Calculated properties

tetragonal V5B2P (I4/mcm) was studied in HSE12s, where its electronic DOS in a window of about ±0.4 eV centered on the Fermi energy equals 0.234 states/eV per atom.

Within N12, ZrTiNbSb (I4/mmm) is found to have an E_f of -0.4 eV/atom.

Neutral antisite calcium on the indium sublattice (CaIn) in orthorhombic Ga2InCa5 (Fmmm) (32-atom simulation cell) was studied in r²SCAN+SOC, where its electronic DOS in a window of about ±0.4 eV centered on the Fermi energy equals 0.775 states/eV per atom.

orthorhombic AuScO3 (Cmmm) was studied in r2SCAN meta-GGA, where its calculated maximum gap around the Fermi energy equals 1.002 eV and its calculated energy gap between occupied and unoccupied states equals 1.002 eV.

Within MACE-MPA-0 (machine-learned potential), Cu3Sn2Bi (P63/mmc) is found to have an elastic stiffness constant C44 of 29.65 GPa, a Voigt-Reuss-Hill Poisson ratio ν_VRH of 0.355, a vL (polycrystal) of 3.295 km s⁻¹, a transverse acoustic velocity vT in polycrystalline form of 1.564 km s⁻¹ and an elastic Debye temperature θD of 192.3 K.

Within DFT-LDA, tetragonal Zr3S(100) (I-4) (d_slab = 10.7 Å) is found to have an electronic DOS in a window of about ±0.2 eV centered on the Fermi energy of 1.087 states/eV per atom.

monoclinic SnCu4SiS6 (Cm) was studied in HSE06 hybrid DFT, where its me* equals 0.24 m0.

Within HSEsol, rhombohedral FeLa(11-20) (R-3m) (d_slab = 7.9 Å) (remark: doubtful: the result may owe much to the strain of another method's geometry) is found to have a maximum site-projected spin moment of 2.494 Bohr magnetons.

Within GGA-PBEsol, tetragonal BiAgSr (P4/nmm) is found to have an atomic volume of 29 Å³/atom. In the lab, BiAgSr (P63/mmc) shows a volume of 29.10 Å³/atom (diffraction).

The (101) surface of Ta3Al2 (P4/mbm) (10.8 Å film) was studied in GGA-PBEsol, where its electronic DOS in a window of about ±0.2 eV centered on the Fermi energy equals 0.539 states/eV per atom.

The (11-20) surface of Mg2Cd2S3Te (P3m1) (10.5 Å film) was studied in r²SCAN+D3(BJ), where its ionization potential equals 5.5 eV.

orthorhombic In3As2Sb (Pmm2) was studied in AM05, where its calculated energy gap between occupied and unoccupied states equals 0.000 eV.

Within r2SCAN meta-GGA, SrCuRhSb2 (P4/nmm) is found to have an E_f of -0.7 eV/atom.

Iridium-site magnesium (MgIr) in A15 IrCr3 (12.5% Mg doping) was studied in AM05, where its electronic DOS in a window of about ±0.4 eV centered on the Fermi energy equals 1.268 states/eV per atom.

A (311) film of IrSn2 (about 8 Å thick, with Ga for the outermost Sn) was studied in HSE06 hybrid DFT, where its calculated E_gap equals 0.0 eV.

Scandium-site titanium (TiSc) in cubic ScRbFr2F6 (Fm-3m) (1 out of 4) was studied in GGA-PBEsol, where its total spin moment per cell equals 0.997 Bohr magnetons and its maximum site-projected spin moment equals 0.885 Bohr magnetons.

Within GGA-PBEsol, a neutral aluminum vacancy (VAl) (next to 8 Ag and 4 Al) in monoclinic Al3CuAg4 (P2/m) (pure-element reservoirs, 32-atom supercell) is found to have a formation energy E_f of 0.5 eV.

A (10-10) film of Sc3Ga (about 11 Å thick) was studied in HSE06 hybrid DFT, where its calculated E_gap equals 0.0 eV.

Within PET-MAD-S 1.6 (machine-learned potential), orthorhombic In4PdIrBa2(010) (Amm2) (d_slab = 9.0 Å) is found to have a surface energy of 0.9 J/m^2.

A 2D slab of orthorhombic MoTaS3Se (Pmc21) (2 monolayers) was studied in r²SCAN+D3(BJ), where its cleavage energy equals 0.5 J/m^2.

A neutral strontium self-interstitial (Sr_i) in hexagonal Al2Cu4HfSr (P-6m2) (32-atom simulation cell) was studied in r²SCAN+D3(BJ)-ATM, where its electronic DOS in a window of about ±0.4 eV centered on the Fermi energy equals 0.392 states/eV per atom.

Within GGA-PBEsol, yttrium-site lutetium (LuY) in M-yttrium niobate (1 out of 4) is found to have an energy of substitution of 0.3 eV.

Within GGA-PBEsol, Cd substituting for Y (site 1 of 3) in monoclinic Y2O3 (C2/m) (1 in 18) is found to have a calculated maximum gap around the Fermi energy of 3.994 eV and a calculated energy gap between occupied and unoccupied states of 0.000 eV. When undoped Y2O3 (cubic, Ia-3) is measured, the band gap is 5.6 eV.

Within GGA-PBEsol, a (110) thin film of GaAu2Zr (~9 Å thick, outermost Au replaced by Ag) is found to have a calculated E_gap of 0.0 eV.

hexagonal GaCo3Mg2(10-10) (P63/mmc) (d_slab = 8.4 Å) was studied in PBEsol+DMFT, where its largest paramagnetic-state d-shell local moment at long times equals 0.843 Bohr magnetons, its maximum instantaneous local moment of a d shell equals 1.510 Bohr magnetons and its quasiparticle mass renormalization equals 2.376.

Within SevenNet-0+D3(BJ) (machine-learned potential), phosphorus-site arsenic (AsP) in tetragonal lithium zinc phosphate (LiZnPO4) (I-4) (1 out of 5) is found to have an energy of substitution of 4.0 eV.

Within r²SCAN+rVV10, scheelite-type yttrium orthovanadate(101) (I41/a) (d_slab = 9.1 Å) is found to have an electron affinity (EA) of 3.0 eV.

Within r2SCAN meta-GGA, phosphorus-site silicon (SiP) in monoclinic BaAs2P (C2/m) (1 out of 8) is found to have an energy of substitution of 1.0 eV.

Antimony-site bismuth (Bi_Sb) in tetragonal V5TiSb2 (P-4m2) (1 out of 8) was studied in r2SCAN meta-GGA, where its energy of substitution equals 1.4 eV.

Within GGA-PBEsol, bismuth-site antimony (SbBi) in tetragonal BiCu2La5 (I4/mcm) (1 out of 4) is found to have an energy of substitution of -0.5 eV.

Within HSE06 hybrid DFT, Mn substituting for Sc in ScAl2Si2 (P-3m1) (7.14% Mn) (remark: doubtful: the k-mesh, or the interpolation on it, may be too coarse) is found to have an electronic DOS in a window of about ±0.4 eV centered on the Fermi energy of 0.284 states/eV per atom.

monoclinic In4Nb3Hf5 (Cm) was studied in r2SCAN meta-GGA (remark: doubtful: the cell and its end members may not have kept one structure), where its formation energy referenced to the Cmcm phases of Nb2In and Hf2In equals 11.79 meV/atom.